Calculated properties

AgNCO (P2<sub>1</sub>/m, No. 11)
functional: r2SCAN+D3(BJ)
unit cell dimension a: 3.278 angstrom
unit cell dimension b: 6.144 angstrom
c-axis length: 5.594 angstrom
density ρ: 4.422 g/cc
average nearest-neighbor distance: 1.425 angstrom
angle β between the conventional lattice vectors a and c: 92.55 degrees
experiment: a = 5.474, b = 6.378, c = 3.417 Å (neutron powder diffraction, on the paper's own axes), density = 4 g/cm³ (293 K)

Sc<sub>6</sub>SeTe<sub>8</sub> (P3m1, No. 156)
functional: r2SCAN+rVV10
unit cell dimension a: 4.106 angstrom
c-axis length: 30.32 angstrom
density ρ: 5.139 g/cc
average nearest-neighbor distance: 2.849 angstrom
shortest Sc–neighbor distance in the first coordination shell: 2.648 angstrom
d<sub>max</sub> from Sc to its first coordination shell: 3.047 angstrom

ordered Ge0.5Sn0.5Te0.25S0.25Se0.5 (Cm), at 0.5 GPa
functional: r2SCAN+rVV10
remark: doubtful: two programs disagree under rev-vdW-DF2
unit cell dimension a: 14.31 angstrom

Al<sub>2</sub>CuCo<sub>2</sub>IrMn<sub>2</sub> (P-4m2, No. 115), P-4m2 order with 67% unlike pairs
functional: GGA-PBEsol
unit cell dimension a: 4.064 angstrom
c-axis length: 5.888 angstrom
density ρ: 9.178 g/cc
average nearest-neighbor distance: 2.499 angstrom

TeSe<sub>2</sub> (R-3m, No. 166)
functional: r2SCAN+D3(BJ)
unit cell dimension a: 3.938 angstrom
c-axis length: 36.89 angstrom
density ρ: 5.744 g/cc
average nearest-neighbor distance: 2.817 angstrom

ZnIr<sub>2</sub>Mn (R-3m, No. 166)
functional: r²SCAN
unit cell dimension a: 4.256 angstrom
c-axis length: 10.44 angstrom
density ρ: 15.35 g/cc
average nearest-neighbor distance: 2.602 angstrom

Ga<sub>2</sub>Zn<sub>3</sub>CdAg<sub>2</sub>S<sub>8</sub> (P1, No. 1)
functional: HSE
unit cell dimension a: 6.438 angstrom
unit cell dimension b: 6.712 angstrom
c-axis length: 7.952 angstrom
density ρ: 4.447 g/cc
average nearest-neighbor distance: 2.342 angstrom
shortest Ag–neighbor distance in the first coordination shell: 2.532 angstrom

MnFeS<sub>3</sub> (P2<sub>1</sub>/m, No. 11)
functional: GGA-PBEsol
unit cell dimension a: 5.704 angstrom
unit cell dimension b: 3.241 angstrom
c-axis length: 7.885 angstrom
density ρ: 4.814 g/cc
average nearest-neighbor distance: 2.238 angstrom
angle β between the conventional lattice vectors a and c: 101.6 degrees

SrCa2Cr3Ni3P6 (F222), at 3 GPa
functional: r²SCAN
unit cell dimension a: 5.360 angstrom
unit cell dimension b: 10.96 angstrom
c-axis length: 16.08 angstrom
density ρ: 4.822 g/cc
average nearest-neighbor distance: 2.398 angstrom
shortest Sr–neighbor distance in the first coordination shell: 3.113 angstrom

ZnSn<sub>2</sub>Pb<sub>2</sub>S<sub>5</sub> (R3m, No. 160)
functional: GGA-PBEsol
unit cell dimension a: 3.997 angstrom
c-axis length: 49.37 angstrom
density ρ: 6.398 g/cc
average nearest-neighbor distance: 2.788 angstrom

NiCs<sub>2</sub>Ge<sub>2</sub>O<sub>6</sub> (C222<sub>1</sub>, No. 20)
functional: PBE+U
unit cell dimension a: 6.988 angstrom
unit cell dimension b: 10.29 angstrom
c-axis length: 11.15 angstrom

AlNi<sub>7</sub>Ge<sub>2</sub> (I4/mmm, No. 139)
functional: r²SCAN
unit cell dimension a: 3.688 angstrom
c-axis length: 18.03 angstrom
density ρ: 7.897 g/cc
average nearest-neighbor distance: 2.357 angstrom
shortest Al–neighbor distance in the first coordination shell: 2.478 angstrom
d<sub>max</sub> from Al to its first coordination shell: 2.608 angstrom

VNbLu<sub>2</sub>O<sub>8</sub> (C2, No. 5), at 3 GPa
functional: GGA-PBEsol
unit cell dimension a: 6.961 angstrom
unit cell dimension b: 10.75 angstrom
c-axis length: 4.955 angstrom
density ρ: 7.612 g/cc
average nearest-neighbor distance: 1.871 angstrom
shortest Lu–neighbor distance in the first coordination shell: 2.213 angstrom

Ac<sub>2</sub>ZnO<sub>4</sub> (I4/mmm, No. 139), -0.5% biaxial strain in the (001) plane
functional: HSE
unit cell dimension a: 3.940 angstrom
c-axis length: 13.28 angstrom
density ρ: 9.395 g/cc
average nearest-neighbor distance: 2.224 angstrom
shortest O–neighbor distance in the first coordination shell: 1.970 angstrom
d<sub>max</sub> from O to its first coordination shell: 2.459 angstrom

NbTi<sub>5</sub> (Amm2, No. 38), -1% uniaxial strain along [001]
functional: r²SCAN
unit cell dimension a: 4.422 angstrom
unit cell dimension b: 3.286 angstrom
c-axis length: 14.34 angstrom
density ρ: 5.297 g/cc
average nearest-neighbor distance: 2.799 angstrom
shortest Nb–neighbor distance in the first coordination shell: 2.791 angstrom

Fe<sub>3</sub>Ge<sub>2</sub> (R-3m, No. 166), spins parallel
functional: GGA-PBEsol
unit cell dimension a: 4.939 angstrom
c-axis length: 18.38 angstrom
density ρ: 8.028 g/cc
average nearest-neighbor distance: 2.436 angstrom